compound; symmetry; case; theory; remark; result; measured
trigonal selenium; P3_121; -; DFT (LDA); -; "second-order elastic constant C33 119.3 GPa; second-order elastic constant C44 48.92 GPa; ν (Hill average) 0.234; longitudinal wave velocity of the polycrystalline aggregate 3.596 km s⁻¹; transverse elastic wave velocity in the polycrystal 2.118 km s⁻¹; θ_D from the mean sound velocity 246.3 K"; "Se (amorphous): Poisson's ratio = 0.327 (derived from measured elastic constants), longitudinal speed of sound = 1.84 km/s (290 K), transverse speed of sound = 0.96 km/s (290 K); Se (hexagonal, P3121): Debye temperature = 150 K"
trigonal ordered Sn0.5Ge0.5Se2; P-3m1; -; PBE+D3(BJ); -; "second-order elastic constant C33 31.26 GPa; second-order elastic constant C44 10.44 GPa; ν (Hill average) 0.288"; -
wurtzite lithium chloride; -; -; PBE+D3(BJ); -; "second-order elastic constant C33 37.17 GPa; second-order elastic constant C44 8.50 GPa"; -
tetragonal Cs2RbCl3; I4/mmm; -; DFT-PBE; -; "second-order elastic constant C33 27.91 GPa; second-order elastic constant C44 4.31 GPa"; -
trigonal ordered NbS1.5Se0.5; P3m1; -; PBE+D3(BJ); -; "second-order elastic constant C33 61.64 GPa; second-order elastic constant C44 1.79 GPa; ν (Hill average) 0.349"; -
Ga3As2Sb; I-4m2; -; DFT (r2SCAN); -; "second-order elastic constant C33 105.4 GPa; second-order elastic constant C44 51.99 GPa; ν (Hill average) 0.238; theoretical Vickers hardness (H_v, empirical model) 6.326 GPa; longitudinal wave velocity of the polycrystalline aggregate 4.766 km s⁻¹; transverse elastic wave velocity in the polycrystal 2.793 km s⁻¹"; -
wurtzite cadmium telluride; -; -; PW91; -; "second-order elastic constant C33 64.69 GPa; second-order elastic constant C44 11.33 GPa; ν (Hill average) 0.334; longitudinal wave velocity of the polycrystalline aggregate 3.117 km s⁻¹; transverse elastic wave velocity in the polycrystal 1.556 km s⁻¹; θ_D from the mean sound velocity 157.8 K"; "CdTe (F-43m): Debye temperature = 160.8 K (from elastic constants, limit T to 0 K); CdTe (zincblende, F-43m): Poisson's ratio = 0.41, longitudinal speed of sound = 3.4 km/s (300 K), transverse speed of sound = 1.7 km/s (300 K)"
rhombohedral ordered Sc0.5Al0.5N; R-3m; -; DFT-PBE; -; "second-order elastic constant C33 492.6 GPa; second-order elastic constant C44 132.0 GPa"; -
trigonal ordered Al2P0.5Sb0.5Bi; P3m1; -; DFT (r2SCAN); -; "second-order elastic constant C33 119.0 GPa; second-order elastic constant C44 24.13 GPa; ν (Hill average) 0.269; longitudinal wave velocity of the polycrystalline aggregate 4.353 km s⁻¹; transverse elastic wave velocity in the polycrystal 2.448 km s⁻¹; θ_D from the mean sound velocity 265.6 K"; -
rhombohedral magnesium iodide; R-3m; -; PBE+D3(BJ); -; "second-order elastic constant C33 22.21 GPa; second-order elastic constant C44 5.63 GPa; ν (Hill average) 0.251"; -
hexagonal NaSn2AsBr2; P-6m2; -; DFT-PBEsol; -; "second-order elastic constant C33 75.37 GPa; second-order elastic constant C44 14.08 GPa; ν (Hill average) 0.318; longitudinal wave velocity of the polycrystalline aggregate 3.201 km s⁻¹; transverse elastic wave velocity in the polycrystal 1.652 km s⁻¹; θ_D from the mean sound velocity 182.4 K"; -
tetragonal YCd4AsO4; P4/mmm; -; DFT (r2SCAN); -; "second-order elastic constant C33 142.1 GPa; second-order elastic constant C44 33.45 GPa; ν (Hill average) 0.323; longitudinal wave velocity of the polycrystalline aggregate 4.686 km s⁻¹; transverse elastic wave velocity in the polycrystal 2.395 km s⁻¹; θ_D from the mean sound velocity 311.6 K"; -
trigonal Tl2TiF6; P-3m1; -; DFT-PBE; -; "second-order elastic constant C33 28.35 GPa; second-order elastic constant C44 3.60 GPa; ν (Hill average) 0.398; longitudinal wave velocity of the polycrystalline aggregate 2.207 km s⁻¹"; -
rhombohedral InGaS3; R32; -; DFT (LDA); -; "second-order elastic constant C33 137.6 GPa; second-order elastic constant C44 22.08 GPa; ν (Hill average) 0.355; longitudinal wave velocity of the polycrystalline aggregate 5.238 km s⁻¹; transverse elastic wave velocity in the polycrystal 2.482 km s⁻¹; θ_D from the mean sound velocity 308.6 K"; -
trigonal ordered Cd0.75Zn0.25S0.75Se0.25; P3m1; -; DFT (LDA); -; "second-order elastic constant C33 108.9 GPa; second-order elastic constant C44 16.19 GPa; ν (Hill average) 0.370; longitudinal wave velocity of the polycrystalline aggregate 4.264 km s⁻¹; transverse elastic wave velocity in the polycrystal 1.934 km s⁻¹; θ_D from the mean sound velocity 225.9 K"; -
Rb2Hf2O5; P4/mmm; -; DFT-PBEsol; -; "second-order elastic constant C33 107.9 GPa; second-order elastic constant C44 38.54 GPa; ν (Hill average) 0.296; longitudinal wave velocity of the polycrystalline aggregate 4.737 km s⁻¹; transverse elastic wave velocity in the polycrystal 2.552 km s⁻¹; θ_D from the mean sound velocity 335.8 K"; -
AlB2-type titanium diboride; -; -; DFT-PBE; -; "second-order elastic constant C33 454.5 GPa; second-order elastic constant C44 258.4 GPa; ν (Hill average) 0.120; longitudinal wave velocity of the polycrystalline aggregate 11.51 km s⁻¹; transverse elastic wave velocity in the polycrystal 7.567 km s⁻¹; θ_D from the mean sound velocity 1207 K"; C33 = 454.5 GPa (single crystal, 300 K, rectangular parallelepiped resonance), C44 = 262.6 GPa (single crystal, 300 K), Poisson's ratio = 0.11 (polycrystal), longitudinal speed of sound = 11.3 km/s (ceramic, ultrasonic velocity), transverse speed of sound = 7.32 km/s (ceramic, density 4.48 g/cm3), Debye temperature = 807 K (calorimetric, low temperature, acoustic modes only convention, low-temperature heat capacity)
hexagonal lithium arsenide; P6_3/mmc; same cell size and shape as Li3Sb; DFT-PBEsol; -; "second-order elastic constant C33 51.33 GPa; second-order elastic constant C44 14.47 GPa; ν (Hill average) 0.094; longitudinal wave velocity of the polycrystalline aggregate 4.299 km s⁻¹; transverse elastic wave velocity in the polycrystal 2.878 km s⁻¹; θ_D from the mean sound velocity 347.8 K"; -
α-tungsten(VI) oxide; P4/nmm; -; DFT-PBE; doubtful; second-order elastic constant C33 164.8 GPa; -
wurtzite AlAs; P63mc; -; DFT-PBEsol; -; "second-order elastic constant C33 147.1 GPa; second-order elastic constant C44 31.06 GPa; ν (Hill average) 0.276; theoretical Vickers hardness (H_v, empirical model) 5.757 GPa; longitudinal wave velocity of the polycrystalline aggregate 5.763 km s⁻¹; transverse elastic wave velocity in the polycrystal 3.208 km s⁻¹"; AlAs (F-43m): Poisson's ratio = 0.27, Knoop hardness = 490 kgf/mm², or 4.81 GPa, longitudinal speed of sound = 5.7 km/s (approximate, derived from GaAs/AlAs superlattice line frequencies with elastic model, along growth axis, Raman folded acoustic phonons)
tetragonal LuAlN2; P4/mmm; -; DFT-PBE; -; "second-order elastic constant C33 373.4 GPa; second-order elastic constant C44 171.2 GPa"; -
hexagonal ordered W0.5Mo0.5Te2; P-6m2; -; optB88-vdW; -; "second-order elastic constant C33 40.49 GPa; second-order elastic constant C44 13.48 GPa; ν (Hill average) 0.226"; -
LaIn2Sn; P4/mmm; -; DFT-PBE; -; "second-order elastic constant C33 77.18 GPa; second-order elastic constant C44 28.49 GPa; ν (Hill average) 0.287; longitudinal wave velocity of the polycrystalline aggregate 3.431 km s⁻¹; transverse elastic wave velocity in the polycrystal 1.877 km s⁻¹; θ_D from the mean sound velocity 206.0 K"; -
rhombohedral ordered In0.75Al0.25N; R-3m; -; DFT-PBEsol; -; "second-order elastic constant C33 400.6 GPa; second-order elastic constant C44 106.4 GPa; ν (Hill average) 0.261; longitudinal wave velocity of the polycrystalline aggregate 6.660 km s⁻¹; transverse elastic wave velocity in the polycrystal 3.785 km s⁻¹; θ_D from the mean sound velocity 555.2 K"; -